According to r2SCANh, defect chalcopyrite cadmium indium telluride in #82 (using the r2SCAN-rVV10 relaxed structure) has a computed minimum vertical gap between the valence and conduction bands of 1.82 eV. In experiments on it, the smallest direct gap is 1.25 eV (293 K, unpolarized, optical absorption).

At the rev-vdW-DF2 level, orthorhombic LaRh in #63 shows a cell volume per atom of 23.3 Å^3/atom.

At the vdW-DF-cx level, TiRh in P4/mmm shows a net spin moment of 0.00 μ_B/atom.

At the r2SCAN0 level, rhombohedral Be2SiO4 (beryllium silicate) in #148 shows a static dielectric constant κ of 5.7. Experimentally, it has a static permittivity of 6.22.

At the B3LYP level, perovskite potassium zinc fluoride shows an E_form of -2.81 eV atom⁻¹.

According to r2SCANh, monoclinic LiV3O8 (lithium trivanadate) in #11 (remark: the highest polar mode's) has a TO phonon frequency at Γ of 1079 cm⁻¹.

At the B3LYP level, chalcopyrite copper gallium diselenide shows a computed band gap of 1.35 eV. Experiment gives it a band gap of 1.7 eV (chalcopyrite, 298 K).

According to HISS, orthorhombic RbPSe6 in #29 (using the r2SCAN-rVV10 relaxed structure) has a computed band gap of 3.01 eV.

According to r2SCAN+rVV10, L12 TiRh3 has an E_form of -0.67 eV atom⁻¹.

At the HSEsol level, tetragonal Tl4CdI6 in #128 shows an E_form of -0.69 eV atom⁻¹.

According to r2SCAN+D3, O3-LiVO2 has a speed of sound for longitudinal waves of 7.74 km s⁻¹, a speed of sound (shear) of 4.59 km s⁻¹ and a Θ_D of 734 K.

At the revTPSS level, monoclinic Na2ZnGe2S6 in #9 shows a computed band gap of 2.51 eV. In the lab, it shows a band gap of 3.25 eV.

At the optB86b-vdW level, orthorhombic FeOCl (iron oxychloride) in #59 shows a bulk modulus of 41 GPa. Experimentally, FeOCl (Pmmn) has a bulk modulus of 45 GPa (FeOCl type, 6 K, XRD equation of state).

According to rev-vdW-DF2, monoclinic lithium zirconate in #15 has a lattice parameter a of 5.365 Å, a cell length b of 9.058 Å, a cell length c of 5.394 Å and a β angle of 111.74 degrees. In experiments on Li2ZrO3 (C2/c), a = 5.422, b = 9.022, c = 5.419 Å (neutron powder diffraction, on the paper's own axes).

According to B3LYP, alpha-bismuth has a bulk modulus of 14 GPa. When it is measured, the bulk modulus is 31.5 GPa (I).

At the r2SCAN0 level, spinel ZnCr2S4 in Fd-3m shows an E_form of -1.21 eV atom⁻¹.